Computed values

| Formula | Symmetry | Case | Theory | Remark | Result | experimental value |
|---|---|---|---|---|---|---|
| C2H8MgN2O4S2 | P2_1/c | - | rVV10 | - | cell volume per atom 12.2 Å³ per atom | volume = 12.83 Å³/atom (diffraction) |
| Sc2Ag2Cu2MgIn | P-4m2 | constrained to the Sc2Ag2Cu2InGa lattice | LDA | - | near-Fermi-level density of states (DOS, window half-width ≈ 0.2 eV) 0.514 states/eV per atom | - |
| CI3F | Pnma | on the lattice of CBr3F | r2SCAN+D3(BJ)+SOC | - | average electron effective mass 1.00 m₀ | - |
| Sc3HfCd4 | P4/mmm | - | MACE-MPA-0 (machine-learned potential) | - | E_f -0.20 eV per atom | - |
| Ru3Co | Pmm2 | - | LAK | - | calculated bandgap energy 0.00 eV | - |
| CoPtNi3Al5 | I4mm | - | MACE-MPA-0 (machine-learned potential) | - | E_f -0.70 eV per atom | - |
| WMoS2Te2 | R3m | - | LDA | doubtful: it includes the strain energy of another functional's geometry | E_f -0.59 eV per atom | - |
| Mg3HgS2Se2 | R3m | - | SevenNet-0 (machine-learned potential) | - | lowest zone-center optical phonon frequency (negative if imaginary) 30.60 cm-1 | - |
| KAgC2 | P42/mmc | - | HSE06 | doubtful: two programs disagree under PBEsol | cell volume per atom 26.2 Å³ per atom | - |
| ReNb2WSe8 | Pmm2 | - | r2SCAN+D3(BJ) | - | near-Fermi-level density of states (DOS, window half-width ≈ 0.4 eV) 0.261 states/eV per atom | - |
| V7Ru | I4/mmm | uniaxial strain ε = -1.5% along [001] | HSE06 | - | cell volume per atom 12.9 Å³ per atom | - |
| Fe6PtPdAg2 | P4mm | constrained to the Fe6PtPdNi2 lattice | r2SCAN | - | net magnetic moment μ 1.80 μB/atom | - |